DFT results

SnGe₃Si₂N₈ (No. 6), In atom occupying a Si lattice site (In_Si) (site 1 of 2), substitution level 1/4 by PBEsol → unit cell dimension a 8.031 Å, length of lattice vector b 3.125 Å, length of lattice vector c 8.245 Å, average distance from the impurity site to the 4 nearest atoms 2.071 Å, volume change per atom 5.066 %
Mg₃Au (No. 194), -0.8% biaxial strain in the (0001) plane by PBE → unit cell dimension a 4.669 Å, length of lattice vector c 8.575 Å; vs experiment: unstrained Mg3Au (DO_18, P63/mmc): a = 4.63, c = 8.44 Å
trigonal Ge<sub>2</sub>Sc<sub>2</sub>Te<sub>5</sub> (P-3m1, No. 164), mercury substitutional on scandium, 1 out of 8 by rev-vdW-DF2 → unit cell dimension a 4.176 Å, length of lattice vector c 17.15 Å, average distance from the impurity site to the 6 nearest atoms 3.338 Å, volume change per atom 0.833 %
half-Heusler ScAuSn (F-43m), Sb substituting for Sn, 1 in 8 by PBEsol → unit cell dimension a 6.422 Å, average distance from the impurity site to the 4 nearest atoms 2.809 Å, volume change per atom 0.235 %
rutile TiO₂ (No. 136) by PBEsol → unit cell dimension a 4.595 Å, length of lattice vector c 2.942 Å; vs experiment: a = 4.594 Å (rutile)
HfTaC₂ (No. 166) by PBE → unit cell dimension a 3.217 Å, length of lattice vector c 15.83 Å, mass density 13.47 g/cm^3, ⟨dNN⟩ 2.264 Å, closest atom–atom distance 2.249 Å; vs experiment: Ta0.5Hf0.5C (alloy, rock salt, Fm-3m): density = 13.6 g/cm³ (X-ray diffraction)
AlGaP₂Se₈ (No. 5) by PBEsol → unit cell dimension a 8.807 Å, length of lattice vector b 8.312 Å, length of lattice vector c 8.141 Å, lattice angle β of the conventional cell 90.11 degrees
ScIn₂GaN₄ (No. 156), Sn atom occupying a Ga lattice site (Sn_Ga), substitution level 1/4 by PBEsol → unit cell dimension a 3.470 Å, length of lattice vector c 11.09 Å, average distance from the impurity site to the 4 nearest atoms 2.137 Å, volume change per atom 2.261 %
Hf₃CN₂ (No. 164), P atom occupying a C lattice site (P_C), substitution level 1/4 by PBE → unit cell dimension a 3.281 Å, length of lattice vector c 7.986 Å, average distance from the impurity site to the 6 nearest atoms 2.438 Å, volume change per atom 3.598 %
RbNbO3 (P4mm) by PBE → unit cell dimension a 3.841 Å, length of lattice vector c 5.735 Å, mass density 4.444 g/cm^3, ⟨dNN⟩ 2.097 Å, average distance from Nb to its 5 nearest neighbors 1.945 Å
Hf₄CN₃ (No. 65) by r2SCAN → unit cell dimension a 6.425 Å, length of lattice vector b 9.094 Å, length of lattice vector c 3.211 Å
Ni₇Pt (No. 225), Al atom occupying a Ni lattice site (Al_Ni) (next to 12 Ni), substitution level 1/28 by PBE → unit cell dimension a 7.192 Å, average distance from the impurity site to the 12 nearest atoms 2.558 Å, volume change per atom 0.383 %
SnSSe (No. 156), Br atom occupying a S lattice site (Br_S) (site 1 of 5), x_Br = 20% by PBE+D3(BJ) → unit cell dimension a 3.785 Å, length of lattice vector c 29.82 Å, average distance from the impurity site to the 3 nearest atoms 2.962 Å, volume change per atom 2.876 %
La₃ScO₆ (No. 146), Zr atom occupying a La lattice site (Zr_La) (site 3 of 3), substitution level 1/9 by PBEsol → unit cell dimension a 5.887 Å, length of lattice vector c 16.89 Å, average distance from the impurity site to the 6 nearest atoms 2.189 Å, volume change per atom -1.550 %
InGaAl₂P₄ (No. 160), Pb atom occupying an Al lattice site (Pb_Al) (site 1 of 2), substitution level 1/8 by PBEsol → unit cell dimension a 3.967 Å, length of lattice vector c 38.89 Å, average distance from the impurity site to the 4 nearest atoms 2.639 Å, volume change per atom 2.516 %
GaAl₂Sb₃ (No. 156), Zn atom occupying a Ga lattice site (Zn_Ga) (site 1 of 2), substitution level 1/6 by r2SCAN → unit cell dimension a 4.335 Å, length of lattice vector c 21.57 Å, average distance from the impurity site to the 4 nearest atoms 2.636 Å, volume change per atom -0.259 %